DFT results

In the lab, As2O3 (P21/c) at ambient pressure shows a volume of 15.74 Å³/atom (diffraction). We ran SCAN on arsenic(III) oxide (No. 186) (at 12 GPa) and found that its mean atomic volume is 10 Å³/atom.
We ran r2SCAN on MgZn5S5Se (P3m1) and found that its computed lowest direct band-gap energy E<sub>dir</sub> is 2.205 eV.
When Sb4MnSe8 (R-3m) (+0.8% biaxial strain in the (0001) plane) is calculated with SevenNet-l3i5 (machine-learned potential), the strain energy is 0.679 meV/atom and the avg. in-plane stress (+ = tension) is 0.494 GPa.
When NbRh<sub>8</sub> (No. 139) is calculated with PET-OMat-S (machine-learned potential), the shear modulus (VRH average) is 128.1 GPa, the VRH-averaged elastic modulus E is 325.5 GPa, the C<sub>11</sub> is 437.0 GPa, the C<sub>12</sub> is 94.61 GPa, the C<sub>13</sub> is 178.3 GPa and the C<sub>33</sub> is 348.1 GPa.